DFT results

Task: estimate the r2SCAN+rVV10 result for monoclinic AuPdTe4 (P2/m).
Answer: average volume per atom 25.8 Å^3/atom

Q: What does r2SCAN meta-GGA give for monoclinic CaCoSi2 (P2_1/m)?
A: The average volume per atom is 16.4 Å^3/atom.

Task: estimate the r2SCAN meta-GGA result for tetragonal HfRh4VZn2 (P4/mmm).
Answer: average volume per atom 14.2 Å^3/atom

Q: What does r2SCAN meta-GGA give for TaNiCu2 (Pmmn)?
A: The average volume per atom is 12.7 Å^3/atom.

Task: estimate the r2SCAN meta-GGA result for orthorhombic AsBr2Li5S4 (Amm2).
Answer: average volume per atom 20.5 Å^3/atom

Q: What does r2SCAN meta-GGA give for orthorhombic Bi2Pt3Sn (Cmcm)?
A: The average volume per atom is 22.1 Å^3/atom.

Task: estimate the r2SCAN meta-GGA result for orthorhombic Co7Nb2 (Fmmm).
Answer: average volume per atom 12.2 Å^3/atom

Q: What does r2SCAN meta-GGA give for monoclinic CrNa2NpSe4 (P2/m)?
A: The average volume per atom is 23.9 Å^3/atom.

Task: estimate the r2SCAN meta-GGA result for monoclinic CN2Zr3 (C2/c).
Answer: average volume per atom 12.4 Å^3/atom

Task: estimate the r2SCAN+rVV10 result for rhombohedral Ho3Li4PmTe8 (R-3m).
Answer: average volume per atom 28.5 Å^3/atom

Q: What does r2SCAN meta-GGA give for trigonal Fe2GaNi3 (P-3m1)?
A: The average volume per atom is 11.6 Å^3/atom.

Task: estimate the r2SCAN meta-GGA result for monoclinic Cu2Sr (C2/m).
Answer: average volume per atom 21.5 Å^3/atom

Task: estimate the r2SCAN meta-GGA result for orthorhombic CaIn5Pt2 (Immm).
Answer: average volume per atom 22.9 Å^3/atom

Task: estimate the r2SCAN+rVV10 result for monoclinic BrGaHg3 (C2).
Answer: average volume per atom 26.6 Å^3/atom

Q: What does r2SCAN+rVV10 give for tetragonal Cs10I4O3 (I4/mmm)?
A: The average volume per atom is 41.5 Å^3/atom.

Task: estimate the r2SCAN meta-GGA result for CaCuScTe2S (Cmcm).
Answer: average volume per atom 23.6 Å^3/atom

Task: estimate the r2SCAN meta-GGA result for Ni8AlGe2 (C2/m).
Answer: average volume per atom 11.3 Å^3/atom

Task: estimate the r2SCAN meta-GGA result for rhombohedral Bi2InO6Sc (R3).
Answer: average volume per atom 14.1 Å^3/atom

Task: estimate the r2SCAN meta-GGA result for Hf3Ni2PtZn3 (P-62m).
Answer: average volume per atom 15.7 Å^3/atom

Q: What does r2SCAN+rVV10 give for monoclinic Cl4MgRbTl (P2_1/m)?
A: The average volume per atom is 29.5 Å^3/atom.

Q: What does r2SCAN meta-GGA give for monoclinic Ba2CaSn2 (C2/m)?
A: The average volume per atom is 39.4 Å^3/atom.

Task: estimate the r2SCAN meta-GGA result for monoclinic FO10Si3Y3 (P2_1/c).
Answer: average volume per atom 12.4 Å^3/atom
Experiment gives it a volume of 12.29 Å³/atom (diffraction).

Task: estimate the r2SCAN meta-GGA result for tetragonal FO2ScSn (P4mm).
Answer: average volume per atom 14.7 Å^3/atom

Q: What does r2SCAN meta-GGA give for tetragonal AlInMgO4 (P4_122)?
A: The average volume per atom is 11.0 Å^3/atom.